Ni₂Pd₅ (I4/mmm), (100) slab, 6.7 Å film by DFT-PBEsol -> magnetization M 0.40 μB/atom
AlSc₄N₃ (P6₃/mmc), Si-for-Al substitution, 25% Si by DFT (r2SCAN) -> lattice parameter a 3.196 Å, lattice parameter c 24.62 Å, average distance from the dopant site to its 12 nearest neighbors 3.018 Å, change in average atomic volume -0.978 %
AgNi₄S₈ (F4̄3m) by PET-OMat-S (machine-learned potential) (remark: without LO-TO splitting) -> highest optical phonon frequency at Γ 402 cm-1
RhNiCuGa, (110) film, about 8 Å thick, with Ag for the outermost Cu by hybrid DFT (HSE06) -> calculated bandgap 0.00 eV
MoNb₂Si₂ (P4/mbm), Cr-for-Mo substitution, 1 in 6 by DFT (r2SCAN) -> average DOS within approximately ±0.4 eV of the Fermi level 0.581 states/eV per atom, spin polarization P close to the Fermi level 0.39 %, maximum atom-resolved spin moment 2.879 μB
GaNi₂Sc₄Ge₄ (C2/m) by DFT (r2SCAN) -> frequency of the lowest Γ-point optical mode (negative values denote imaginary frequencies) 82.81 cm-1
MoTaO₄ (Cmmm) by DFT-PBEsol (remark: without LO-TO splitting) -> highest optical phonon frequency at Γ 710 cm-1
Ca₃BPO₃ (P6₃/mmc), Ni-for-B substitution, 1 in 6 by r2SCAN+rVV10 -> substitution energy E_sub 6.83 eV
orthorhombic AgCNS, Sn-for-Ag substitution, 1 in 8 by GAM -> calculated largest eigenvalue gap in the neighborhood of the Fermi level 1.483 eV, calculated E_gap (HOMO-LUMO) 0.343 eV [observed: AgCNS (C2/c): band gap 3.4 eV (powder, nanostructure, diffuse reflectance)]
UHf₃N₄ (Pm3̄m) by LDA (VWN) (remark: doubtful: it includes the strain energy of another functional's geometry) -> energy relative to the composition-weighted average of UN and HfN in their Fm3̄m forms -12.93 meV atom⁻¹
Au₂Pd (R3̄m), (101̄1) slab, 6.1 Å film by hybrid DFT (HSE06) -> calculated bandgap 0.00 eV
VHfO₄ (P2₁/c), (001) slab, 14.6 Å film by HISS -> calculated bandgap 1.80 eV
IrTiSc (P6̄2m), (101̄0) slab, 9.4 Å film by DFT-PBEsol -> average DOS within approximately ±0.2 eV of the Fermi level 1.338 states/eV per atom
Mo₂Zn₃O₉ (P2₁/m), Bi-for-Mo substitution (site 2 of 2), 1 in 4 by hybrid DFT (HSE06) -> calculated largest eigenvalue gap in the neighborhood of the Fermi level 1.968 eV, calculated E_gap (HOMO-LUMO) 0.662 eV, total magnetic moment per cell 1 μB, maximum atom-resolved spin moment 0.316 μB
SnTi₄N₂O (P6̄m2), neutral Ti vacancy (3-fold site), 32-atom cell, from the pure elements by DFT-PBEsol -> energy of formation 2.23 eV
Ge2Sb3O10 (C2/m) by OFR2 (remark: doubtful: it includes the strain energy of another functional's geometry) -> ΔHf -1.34 eV atom⁻¹